First-principles data

FeAl6 (space group Cmcm, No. 63), Ni_Fe defect, sublattice concentration 1/4 by r2SCAN → lattice parameter along the a axis 7.375 Å, unit cell dimension b 6.435 Å, lattice constant c 8.682 Å, average distance from the dopant site to its 10 nearest neighbors 2.546 Å, relative change in volume per atom 0.325 %
orthorhombic copper cadmium germanium selenide by PBE0 (remark: doubtful) → theoretical largest gap near EF 1.579 eV; vs experimental value: band gap = 1.2 eV (wurtz-stannite, 300 K, direct)
Y3Cu8Ga (space group Cm, No. 8) by BEEF-vdW → mean density of states in a window of roughly ±0.4 eV centred on EF 0.552 states/eV per atom
Sc2BiSe (space group R-3m, No. 166), (10-10) face, thickness t = 5.7 Å by PBEsol → mean density of states in a window of roughly ±0.2 eV centred on EF 0.634 states/eV per atom
Ir2Rh (space group P4/mmm, No. 123) by r2SCAN → theoretical band-gap energy 0.00 eV
FeSi-type ruthenium monosilicide by r2SCAN → theoretical band-gap energy 0.29 eV; vs experimental value: band gap = 0.26 eV (electrical transport)
rhombohedral LaGaO3 (space group R-3c), Ti substituting for Ga, 12.5% Ti by HSE06 → lattice parameter along the a axis 5.550 Å, lattice constant c 13.30 Å, average distance from the dopant site to its 6 nearest neighbors 2.022 Å, relative change in volume per atom 0.709 %
Mg6RhIn2 (space group P31m, No. 157), Cd_In defect, sublattice concentration 1/12 by r2SCAN+SOC (remark: doubtful: it includes the strain energy of another functional's geometry) → substitution energy 0.23 eV
In3Se2S2 (space group R3m, No. 160), neutral In_i defect, 28-atom supercell by PBEsol → mean density of states in a window of roughly ±0.4 eV centred on EF 0.224 states/eV per atom
Ba2MnS3 (space group Pnma, No. 62), neutral H_i defect, 48-atom supercell by r2SCAN (remark: not the ground state) → total magnetic moment per cell 39 μ_B, maximum atom-resolved spin moment 4.278 μ_B
InGeTe3 (space group P-31m, No. 162) by r2SCAN+rVV10 → density 5.918 g/cm3, mean nearest-neighbor separation 2.632 Å, lattice parameter along the a axis 7.152 Å, lattice constant c 7.224 Å, mean Ge–neighbor distance (4 nearest neighbors) 2.536 Å
Hf3GaC2 (space group P63/mmc, No. 194), neutral N_i defect, 36-atom supercell by r2SCAN+SOC → mean density of states in a window of roughly ±0.4 eV centred on EF 0.235 states/eV per atom
Co3Al2B2 (space group Cmmm, No. 65), (100) face, thickness t = 7.3 Å by r2SCAN (remark: doubtful: the cell's symmetry or starting geometry may have kept it from a lower structure) → vacuum work function 4.66 eV
Pt2NiGa (space group P4/mmm, No. 123), Sn_Ga defect, sublattice concentration 1/8 by PBEsol (remark: doubtful: the cells may be in different spin or electronic states, so their differences needn't come from the stated change) → total magnetic moment per cell 4.132 μ_B
Ti2Al (space group P63/mmc, No. 194) by r2SCAN+rVV10 → volume 16.4 Å3/atom
NbPd2Al (space group P4/mmm, No. 123), Hg_Al defect, sublattice concentration 1/8 by MS-B86bl (remark: doubtful: it includes the strain energy of another functional's geometry) → substitution energy 2.17 eV
MnZnF4 (space group P21/c, No. 14), (010) face, thickness t = 9.6 Å by r2SCAN (remark: not the ground state) → net magnetization 0.83 Bohr magnetons per atom
YIn6GaN8 (space group P-42m, No. 111), neutral Y_In defect (site 2 of 3), 32-atom simulation cell, with respect to the elemental phases by PBEsol → formation energy E_f -2.81 eV
ordered HfS0.5Te1.5 (space group Pm, No. 6), P_Te defect (site 2 of 3), sublattice concentration 1/12 by r2SCAN → mean density of states in a window of roughly ±0.4 eV centred on EF 0.198 states/eV per atom
CaMgSbI, Bi_Ca defect in a sheet, sublattice concentration 1/8 by HSE06 (remark: doubtful) → total magnetic moment per cell 0.500 μ_B, maximum atom-resolved spin moment 0.188 μ_B
Sb2Se2Te (space group R3m, No. 160), Na_Sb defect (next to 6 Se), sublattice concentration 1/14 by LDA → theoretical largest gap near EF 0.444 eV, theoretical HOMO-LUMO energy gap ΔEHL 0.000 eV
MgIrGe (space group P-62m, No. 189), Al_Ge defect (next to 3 Ir and 6 Mg), sublattice concentration 1/9 by MS-PBEl → mean density of states in a window of roughly ±0.4 eV centred on EF 0.331 states/eV per atom
YGaAl2 (space group P4/mmm, No. 123), Tl_Al defect, sublattice concentration 1/16 by HSE06 → substitution energy 0.56 eV
Ba2MgAg3Zn4 (space group P-4m2) by r2SCAN → mean density of states in a window of roughly ±0.4 eV centred on EF 0.552 states/eV per atom